Simulation summary

* IrSn₄ (Ccce): HISS computed band gap 0.00 eV; vs experiment: IrSn4 (I41/acd): band gap 0 eV (a metal, no gap)
* thallium nitrite (TlNO₂) (P3₁21): DFT (PBEsol) hole mass (harmonic mean over directions) 1.304 m_e, shear modulus (Hill average) 10.19 GPa, Young's modulus (Hill average) 27.12 GPa, elastic constant C11 41.76 GPa, elastic constant C12 20.31 GPa, elastic constant C13 18.27 GPa
* (0 1 0) Ti₃Ge surface (Cmcm), 9.1 Å thick film: DFT-LDA surface energy 2.05 J/m²
* (1 0 0) Zr₂Co₂Sn surface (Cmmm), 7.8 Å thick film: hybrid DFT (HSE06) (remark: doubtful: it includes the strain energy of another functional's geometry) surface energy 1.89 J/m²
* Bi₃PS₃ (P2₁/m): DFT (PBEsol) volume 25.8 Å³ per atom
* Sr₃La₄O₉ (R3), neutral O vacancy (V_O) (site 3 of 3), 32 atoms/cell: B3LYP computed widest gap near the Fermi level 3.014 eV, computed gap between filled and empty levels 0.977 eV
* Ag₂In₂Te₃Se (Pc): DFT (PBEsol) volume 31.5 Å³ per atom
* Au₃NbTe₄ (P4̄3m), Se substitutional on Te (Se_Te), 1/16 substitution: DFT (r2SCAN) substitution energy -0.19 eV
* Co₂WSi₂ (Fmmm): DFT (PBEsol) density of states within about 0.4 eV of the Fermi level 0.729 states/eV per atom, shear modulus (Hill average) 89.10 GPa, Young's modulus (Hill average) 238.3 GPa, Poisson's ratio (Hill average) 0.337, longitudinal speed of sound in a polycrystal 6.073 km/s, transverse speed of sound in a polycrystal 3.009 km/s
* rocksalt strontium polonide, As substitutional on Po (As_Po), 1/16 substitution: DFT (r2SCAN) lattice constant a 6.823 Å, mean distance from the doped site to its 6 nearest neighbours 3.232 Å, change in volume per atom -1.470 %
* Sc2GeTe (R3m), (11-20) surface, 5.9 Å film: DFT (r2SCAN) (remark: doubtful: it includes the strain energy of another functional's geometry) surface energy 1.22 J/m²
* La₂TiIr₃Si₄ (P4̄m2), neutral Si vacancy (V_Si) (site 3 of 3), vs. pure elements, 30 atoms/cell: rev-vdW-DF2 (remark: doubtful: it includes the strain energy of another functional's geometry) formation energy 2.57 eV
* ordered In₀.₂₅Ga₀.₇₅As (P3m1), neutral In on the As site (In_As) (site 2 of 4), vs. pure elements, 32 atoms/cell: r²SCAN+D3(BJ) (remark: doubtful) formation energy 2.07 eV
* CaZnAsH (R3̄m): DFT (PBEsol) computed widest gap near the Fermi level 0.645 eV, computed gap between filled and empty levels 0.645 eV
* YbCu₄Al₈ (Immm), neutral Yb on the Cu site (Yb_Cu), vs. pure elements, 26 atoms/cell: PET-OMat-S (machine-learned potential) formation energy 2.35 eV
* ScHf₂TaC₄ (P2/m), neutral Hf vacancy (V_Hf) (site 1 of 2), 32 atoms/cell: AM05 density of states within about 0.4 eV of the Fermi level 0.281 states/eV per atom
* (1 1 0) ZrW₂MoN₂ surface (P4mm), 8.5 Å thick film: PBEsol+DMFT largest lasting moment of a d shell in the paramagnet 0.262 μB, largest instantaneous moment of a d shell 1.828 μB, mass enhancement of the quasiparticles 1.079
* Ru5Ni3 (P3m1), (11-20) surface, 4.0 Å film: DFT (r2SCAN) magnetic moment 0.61 μB per atom
* A15 niobium-tin, Ga substitutional on Sn (Ga_Sn), 1/8 substitution: r²SCAN+rVV10+SOC substitution energy 0.16 eV
* barium pyrovanadate (Ba₂V₂O₇) (P1̄), Ti substitutional on vanadium (Ti_V) (5-fold site), 1/8 substitution: DSH computed widest gap near the Fermi level 4.771 eV, computed gap between filled and empty levels 4.771 eV, net spin moment of the cell 1 μB, largest spin moment on one atom 0.829 μB
* half-Heusler TiRhSb: DFT (PBEsol) volume 18.6 Å³ per atom
* Sc8PdCu2 (C2/m): DFT (PBEsol) formation energy -0.26 eV per atom
* MnNi5 (Cmmm), (010) surface, 5.2 Å film: PBEsol+SOC surface energy 2.58 J/m²
* Nb₅Pt₄Cu (P4/mmm): DFT (r2SCAN) lattice constant a 2.799 Å, lattice constant c 20.32 Å, density 13.65 g/cm³, mean distance to the nearest neighbour 2.785 Å, shortest distance between two atoms 2.753 Å